Simulation summary

At the r2SCAN meta-GGA level, cubic perovskite lanthanum gallium oxide shows an atomic volume of 11.7 Å^3/atom. Experimentally, LaGaO3 (Pnma) has a volume of 11.78 Å³/atom (diffraction). According to r2SCAN meta-GGA, SrCaMgP₂ (space group Cmc2₁) has an atomic volume of 24.9 Å^3/atom. According to r2SCAN meta-GGA, Cu₆Ga₅ (space group Cm) has an atomic volume of 13.6 Å^3/atom. According to r2SCAN+U, MnP₄O₁₁ (space group P2₁/c) has an atomic volume of 13.9 Å^3/atom. As measured, MnP4O11 (P21/c) has a volume of 13.73 Å³/atom (diffraction). At the r2SCAN+rVV10 level, Mg₂Si₅N₈ (space group Cc) shows an atomic volume of 11.2 Å^3/atom. According to r2SCAN+U, NiS₃O₉ (space group Cc) has an atomic volume of 13.9 Å^3/atom. According to r2SCAN meta-GGA, VCo (space group Pm3̄m) has an atomic volume of 12.1 Å^3/atom. At the r2SCAN meta-GGA level, powellite (calcium molybdenum oxide) (spin-unpolarized) shows an atomic volume of 12.9 Å^3/atom. In the lab, CaMoO4 (I41/a) shows a volume of 12.99 Å³/atom (298 K, diffraction). According to r2SCAN meta-GGA, YCr(BO₃)₂ (space group R3̄) has an atomic volume of 10.2 Å^3/atom. According to r2SCAN+rVV10, Sc₃AsTe₃ (space group I4₁32) has an atomic volume of 26.5 Å^3/atom. At the r2SCAN meta-GGA level, Cs2RuO4 (space group Pnma) shows an atomic volume of 22.6 Å^3/atom. At the r2SCAN meta-GGA level, NaCr2S4 (space group P2/m) shows an atomic volume of 19.8 Å^3/atom. At the r2SCAN meta-GGA level, strontium metaniobate (space group C2/c) shows an atomic volume of 12.9 Å^3/atom. When SrNb2O6 (P21/c) is measured, the volume is 13.18 Å³/atom (diffraction). At the r2SCAN meta-GGA level, pyrochlore lanthanum dititanate (space group Fd3̄m) shows an atomic volume of 12.9 Å^3/atom. As measured, La2Ti2O7 (P21) has a volume of 12.65 Å³/atom (diffraction). According to r2SCAN+rVV10, Cs₃TbF₆ (space group Fm3̄m) has an atomic volume of 24.1 Å^3/atom. In the lab, it shows a volume of 23.53 Å³/atom (diffraction). At the r2SCAN meta-GGA level, Sc2Co (space group I4/mcm) (no spin) shows an atomic volume of 18.5 Å^3/atom. Experiment gives Sc2Co (I4/mcm) a volume of 19.04 Å³/atom (diffraction). According to r2SCAN meta-GGA, Mg₅Pd (space group P6̄2m) has an atomic volume of 19.4 Å^3/atom. According to r2SCAN+rVV10, AgHg₂GaTe₄ (space group I4̄2m) has an atomic volume of 32.4 Å^3/atom. At the r2SCAN+U level, ZnV₃O₈ (space group Iba2) shows an atomic volume of 12.3 Å^3/atom. In the lab, ZnV3O8 (Iba2) shows a volume of 12.44 Å³/atom (diffraction). According to r2SCAN meta-GGA, strontium thioaluminate (space group Cccm) has an atomic volume of 23.7 Å^3/atom. According to r2SCAN meta-GGA, K₁₀Co₄O₉ (space group P1) has an atomic volume of 18.9 Å^3/atom. At the r2SCAN meta-GGA level, Eu₂Pd₃AuGe₄ (space group P4̄m2) shows an atomic volume of 19.5 Å^3/atom. According to r2SCAN+rVV10, Sr₃SnCl₈ (space group I4/mmm) has an atomic volume of 27.7 Å^3/atom. According to OFR2, CoH (space group Fm-3m) has an atomic volume of 6.1 Å^3/atom.